Simulation summary

PtIrGe2Si2 (space group R-3m) / MACE-MPA-0 (machine-learned potential) / atomic volume: 17 Å3/atom
CuMnSc2Si4 (space group Amm2), biaxial ε∥ = +2.4%, (001) plane / DFT-PBEsol / atomic volume: 15 Å3/atom
Ba2AlO4 (space group I4/mmm) / DFT-r2SCAN / atomic volume: 15 Å3/atom
Zn2NiIr2Ti3Si (space group Amm2) / DFT-r2SCAN / atomic volume: 14 Å3/atom
MoTaN2 (space group P-6m2) / r2SCAN+D3(BJ) / atomic volume: 10 Å3/atom
Co3WSi5 (space group I-4m2), biaxial ε∥ = +1.6%, (001) plane / DFT-PBEsol / atomic volume: 13 Å3/atom
AlGaFe (space group I4mm), P = 4 GPa / DFT-PBEsol / atomic volume: 12 Å3/atom
hcp elemental ruthenium / CHGNet 0.3.0 (machine-learned potential) / atomic volume: 14 Å3/atom; vs expt.: volume 13.55 Å³/atom (diffraction)
TiCa3N3 (space group Cmcm) / PET-OMat-S (machine-learned potential) / atomic volume: 17 Å3/atom
SnCdNa2Cl6 (space group R3) / DFT-PBEsol / atomic volume: 26 Å3/atom
fergusonite lutetium orthoniobate, uniaxial [010] strain of +2% / DFT-r2SCAN / atomic volume: 12 Å3/atom
C38H22 (space group P2_1/c), P = 2 GPa / r2SCAN+D3(BJ) / atomic volume: 9 Å3/atom; vs expt.: C38H22 (P21/c) at ambient pressure: volume 10.64 Å³/atom (173 K, diffraction)
boron trisulfide (space group P3_121) / r2SCAN+rVV10 / atomic volume: 18 Å3/atom; vs expt.: B2S3 (P21/c): volume 20.04 Å³/atom (diffraction)
C50H60N4S2 (space group P-1) / PET-OMat-S+D3(BJ) (machine-learned potential) / atomic volume: 9 Å3/atom; vs expt.: volume 9.71 Å³/atom (293 K, diffraction)
C40 titanium disilicide (space group P6_222), biaxial ε∥ = -2%, (10-10) plane / DFT (LDA) / atomic volume: 13 Å3/atom; vs expt.: unstrained TiSi2 (Fddd): volume 14.14 Å³/atom (diffraction)
Co7Ir (space group Fm-3m) / DFT-r2SCAN / atomic volume: 12 Å3/atom